Simulation summary

Cd3ZnS4 [P3m1], on the lattice of Cd3ZnSe4 by Stillinger-Weber (force field) → wavenumber of the lowest-lying optical phonon at the Brillouin zone centre (negative if imaginary) 59.56 cm⁻¹
CuGaF2Cl2 [P4mm], in the unit cell of CuInF2Cl2 by RPBE → near-Fermi-level density of states (DOS, window half-width ≈ 0.2 eV) 0.312 states/eV per atom
nickelous oxide [R-3m] by PET-OMat-S (machine-learned potential) → cell volume per atom 9.4 Å³ per atom [expt.: NiO (Fm-3m): volume = 9.08 Å³/atom (diffraction)]
4H-SiC [P63mc], started as P63mc (form 2) by AM05 → cell volume per atom 10.4 Å³ per atom [expt.: SiC (R3m): volume = 10.33 Å³/atom (diffraction)]